DFT results

ordered Hf0.5Ti0.5Ge2 (space group #12), Zr dopant on a Ti site, site fraction 1/6; DFT-r2SCAN; lattice constant a: 9.668 Å; lattice constant b: 3.188 Å; lattice constant c: 7.187 Å; mean distance from the doped site to its 12 nearest neighbours: 2.946 Å; change in volume per atom: 1.268 %
silver indium selenide (space group #166), Mn dopant on an Ag site, 25% Mn-doped; DFT-r2SCAN; lattice constant a: 3.978 Å; lattice constant c: 19.65 Å; mean distance from the doped site to its 6 nearest neighbours: 2.772 Å; change in volume per atom: -0.540 %
Zn5CdS2Se4 (space group #1), In dopant on a Zn site (site 5 of 5), site fraction 1/10; DFT-r2SCAN; lattice constant a: 4.075 Å; lattice constant b: 6.971 Å; lattice constant c: 10.63 Å; mean distance from the doped site to its 4 nearest neighbours: 2.669 Å; change in volume per atom: 3.450 %
WLuO4Cl (space group #2), Te dopant on a Cl site, site fraction 1/4; DFT-PBEsol; lattice constant a: 6.106 Å; lattice constant b: 6.720 Å; lattice constant c: 6.838 Å; mean distance from the doped site to its 2 nearest neighbours: 2.990 Å; change in volume per atom: 1.824 %
Ti2HfGeO8 (space group #8), Zr dopant on a Ti site (5-fold site), site fraction 1/6; DFT-HSE06; lattice constant a: 12.35 Å; lattice constant b: 3.785 Å; lattice constant c: 6.640 Å; mean distance from the doped site to its 5 nearest neighbours: 2.050 Å; change in volume per atom: 1.833 %
Ag5Au7 (space group #12), Pt dopant on an Ag site (next to 5 Ag and 7 Au), site fraction 1/15; DFT-r2SCAN; lattice constant a: 5.016 Å; lattice constant b: 8.699 Å; lattice constant c: 9.682 Å; mean distance from the doped site to its 12 nearest neighbours: 2.888 Å; change in volume per atom: -0.402 %
L12 Pd3Fe (space group #221), Mo dopant on a Fe site, site fraction 1/8; DFT-r2SCAN; lattice constant a: 3.868 Å; mean distance from the doped site to its 12 nearest neighbours: 2.735 Å; change in volume per atom: 0.597 %
EuCuGa3 (space group I4mm); DFT-PBEsol (remark: not the ground state); lattice constant a: 4.172 Å; lattice constant c: 10.45 Å; density: 7.756 g/cm³; mean distance to the nearest neighbour: 2.545 Å; shortest distance between two atoms: 2.366 Å [expt.: a = 4.259, c = 10.69 Å (293 K, diffraction)]
PdPt4La (space group #187), Li dopant on a Pd site, site fraction 1/6; DFT-r2SCAN; lattice constant a: 5.394 Å; lattice constant c: 4.411 Å; mean distance from the doped site to its 6 nearest neighbours: 2.673 Å; change in volume per atom: -0.268 %
Sn4Ge3Si5 (space group #25); DFT-r2SCAN; lattice constant a: 4.116 Å; lattice constant b: 4.151 Å; lattice constant c: 17.72 Å
Al2Ga2PAs3 (space group #38), Sn dopant on an Al site (next to 2 As and 2 P), site fraction 1/8; DFT-r2SCAN; lattice constant a: 4.033 Å; lattice constant b: 7.966 Å; lattice constant c: 11.27 Å; mean distance from the doped site to its 4 nearest neighbours: 2.623 Å; change in volume per atom: 1.973 %
zirconium diboride (space group #164), Na dopant on a Zr site, site fraction 1/18; DFT-r2SCAN; lattice constant a: 3.166 Å; lattice constant c: 3.559 Å; mean distance from the doped site to its 12 nearest neighbours: 2.556 Å; change in volume per atom: 0.119 %
gallium(II) sulfide (space group #166), Na dopant on a Ga site, site fraction 1/14; r2SCAN+rVV10; lattice constant a: 3.636 Å; lattice constant c: 22.55 Å; mean distance from the doped site to its 4 nearest neighbours: 2.884 Å; change in volume per atom: -0.427 %
Ni2AuSn (space group I4/mmm); DFT-r2SCAN; lattice constant a: 5.801 Å; lattice constant c: 6.867 Å; density: 12.45 g/cm³; mean distance to the nearest neighbour: 2.676 Å; shortest distance between two atoms: 2.676 Å
MgBaGe (space group #63); DFT-r2SCAN; lattice constant a: 4.722 Å; lattice constant b: 8.176 Å; lattice constant c: 9.611 Å; density: 4.193 g/cm³; mean distance to the nearest neighbour: 3.028 Å; mean distance from Mg to its 3 nearest neighbours: 2.726 Å [expt.: MgBaGe (anti-PbFCl type, P4/nmm): density = 4.56 g/cm³ (from cell volume, X-ray)]
Mo3WTaN5 (space group #156); DFT-PBEsol; lattice constant a: 2.867 Å; lattice constant c: 14.19 Å
AgBF5 (space group #85), O dopant on a F site (2-fold site), 10% O-doped; DFT-r2SCAN; lattice constant a: 6.653 Å; lattice constant c: 3.929 Å; mean distance from the doped site to its 2 nearest neighbours: 1.964 Å; change in volume per atom: -1.721 %
double perovskite ErNaCs2Cl6; DFT-PBEsol; lattice constant a: 10.62 Å [expt.: a = 10.704 Å (elpasolite (cubic K2NaAlF6 type), powder X-ray diffraction)]
CoMn2Mo (space group #225); DFT-PBEsol (remark: doubtful); lattice constant a: 5.773 Å
γ-tellurium dioxide (space group #19), P dopant on an O site (next to 1 Te), 12.5% P-doped; DFT-r2SCAN; lattice constant a: 4.495 Å; lattice constant b: 4.990 Å; lattice constant c: 9.380 Å; mean distance from the doped site to its nearest neighbour: 2.482 Å; change in volume per atom: 10.21 %
MgCdSTe (space group I212121); DFT-r2SCAN; lattice constant a: 6.146 Å; lattice constant b: 6.153 Å; lattice constant c: 12.20 Å
Ba2Pd4Sn3Bi (space group C222), Ga substituting for Sn (5-fold site), 1 in 9; DFT-PBEsol; lattice constant a: 6.766 Å; lattice constant b: 6.808 Å; lattice constant c: 10.42 Å; mean distance from the doped site to its 5 nearest neighbours: 2.509 Å; change in volume per atom: -1.210 %
TiIr3 (space group P63/mmc); DFT-r2SCAN; lattice constant a: 5.486 Å; lattice constant c: 4.398 Å; density: 18.10 g/cm³; mean distance to the nearest neighbour: 2.708 Å; shortest distance between two atoms: 2.705 Å
Pb6SSe3Te2 (space group #25), Bi dopant on a Pb site (site 1 of 6), site fraction 1/24; DFT-r2SCAN; lattice constant a: 4.415 Å; lattice constant b: 6.298 Å; lattice constant c: 13.27 Å; mean distance from the doped site to its 6 nearest neighbours: 3.034 Å; change in volume per atom: -0.466 %